Calculated properties

DFT-PBE predicts that Ge1 O4 Ti1 (Cmmm) has an atomic volume of 10.3 Å3/atom.

DFT-PBE predicts that Co1 Mn1 Sb2 V2 (R3m) has an atomic volume of 16.4 Å3/atom.

DFT-PBE predicts that Hf1 Mo1 N2 (P3m1) has an atomic volume of 11.0 Å3/atom.

SevenNet-l3i5 (machine-learned potential) predicts that MoFe2Al (Fm-3m) has an atomic volume of 12.5 Å3/atom.

MACE-MPA-0 (machine-learned potential) gives Au3 K3 Sb2 (R-3m) an atomic volume of 32.0 Å3/atom. As measured, it has a volume of 29.83 Å³/atom (diffraction).

DFT-PBE predicts that Ba3 Cl4 O2 Sr1 (Cm) has an atomic volume of 29.3 Å3/atom.

DFT-PBE gives Fe2 La1 P2 (I4/mmm) an atomic volume of 16.0 Å3/atom.

DFT (r2SCAN) gives C2 Ti1 V1 (Pmmm) an atomic volume of 10.0 Å3/atom.

MACE-MPA-0 (machine-learned potential) predicts that Lu1 Ni2 Si2 (I4/mmm) has an atomic volume of 14.7 Å3/atom.

DFT-PBE predicts that Cs2 Ge3 O9 Ti1 (P63/m) has an atomic volume of 16.3 Å3/atom. Experiment gives it a volume of 15.46 Å³/atom (diffraction).

DFT-PBE gives Ge1 O6 Si2 (C2) (-3% [100] uniaxial strain) an atomic volume of 13.4 Å3/atom.

DFT-PBE predicts that SiC (P3m1) has an atomic volume of 10.5 Å3/atom. Experiment gives SiC (R3m) a volume of 10.36 Å³/atom (diffraction).

MACE-MPA-0 (machine-learned potential) predicts that AlInO3 (R3c) (-1.5% uniaxial strain along [11-20]) has an atomic volume of 10.5 Å3/atom.

PBE+D3(BJ) gives ordered WS0.75Se1.25 (P3m1) (+1% biaxial strain parallel to (0001)) an atomic volume of 19.2 Å3/atom.

DFT-PBE predicts that Al2 La1 O6 Y1 (R32) has an atomic volume of 10.8 Å3/atom.

optB88-vdW gives Cl6 Ge1 Zr1 (P-31m) an atomic volume of 28.0 Å3/atom.

DFT (r2SCAN) predicts that KLaZr2O6 (I-42m) (+2.4% biaxial strain in the (001) plane) has an atomic volume of 14.4 Å3/atom.

PET-OMat-S (machine-learned potential) gives C6 Si5 Sn1 (P3m1) (-3% biaxial strain parallel to (0001)) an atomic volume of 10.8 Å3/atom.

DFT (r2SCAN) gives C2 Ca3 In2 Zr3 (P-4m2) an atomic volume of 21.5 Å3/atom.

PET-MAD-S 1.6 (machine-learned potential) predicts that vacancy-ordered double perovskite Cs2PtCl6 (Fm-3m) has an atomic volume of 30.7 Å3/atom. Experimentally, it has a volume of 29.35 Å³/atom (diffraction).

DFT (r2SCAN) predicts that Cs2HgTe (Fm-3m) has an atomic volume of 45.6 Å3/atom.

MACE-MPA-0 (machine-learned potential) predicts that Zr3Fe4Sb2 (P-62m) (+4.5% uniaxial strain along [11-20]) has an atomic volume of 18.1 Å3/atom.

Stillinger-Weber (force field) predicts that 2H-ZnS (-3.6% [11-20] uniaxial strain) has an atomic volume of 19.6 Å3/atom. When unstrained ZnS (P63mc) is measured, the volume is 19.81 Å³/atom (diffraction).

AM05 predicts that Si4 Ti1 V1 Zr2 (Pmm2) (under 6 GPa pressure) has an atomic volume of 15.2 Å3/atom.

SevenNet-0 (machine-learned potential) predicts that RuCo2NiSi4 (R-3m) has an atomic volume of 11.6 Å3/atom.

LAK predicts that eitelite Na2MgC2O6 has an atomic volume of 10.2 Å3/atom. Experimentally, it has a volume of 10.54 Å³/atom (diffraction).

PET-OMat-S (machine-learned potential) gives Bi1 La1 O6 Ti2 (R32) an atomic volume of 12.5 Å3/atom.

DFT-PBEsol gives O2 Si1 (I4/mmm) an atomic volume of 17.6 Å3/atom. In experiments on O2 Si1 (P3121), the volume is 12.62 Å³/atom (diffraction).

PET-OMat-S (machine-learned potential) predicts that Co2 Cu2 N1 (P4/mmm) has an atomic volume of 10.9 Å3/atom.

PET-OMat-S (machine-learned potential) predicts that β-Si3N4 (+1% [0001] uniaxial strain) has an atomic volume of 10.7 Å3/atom. In the lab, unstrained Si3N4 (P63/m) shows a volume of 10.40 Å³/atom (295 K, diffraction).

DFT-PBE predicts that pseudobrookite MgTi2O5 (+2% biaxial strain parallel to (001)) has an atomic volume of 12.0 Å3/atom. When unstrained MgTi2O5 (Cmcm) is measured, the volume is 11.37 Å³/atom (diffraction).

PET-OMat-S (machine-learned potential) predicts that Hf1 Se4 V1 (Cmmm) has an atomic volume of 23.8 Å3/atom.